DFT results

MgZnO2 (space group R3m), (11-20) surface, 8.0 Å film by r2SCAN => computed lowest direct bandgap 2.337 eV; vs experimental value: MgZnO2 (alloy, P63mc): band gap 4.5 eV (film)
scheelite-type PbMoO4 by PBE => formation energy from the elements -1.82 eV/atom; vs experimental value: formation enthalpy -1051.9 kJ/mol (wulfenite, 298.15 K)
tetragonal LiLaSb2(100) surface (space group P4/nmm), film thickness 4.3 Å by PBEsol => mean NN distance 2.799 Å, film thickness measured between the outermost atomic centers 3.049 Å, minimum atomic pair distance r_min 2.615 Å
HfO2, (100) film, about 10 Å thick, with S for the outermost O by HSE06@PBE => CBM depth below vacuum 4.59 eV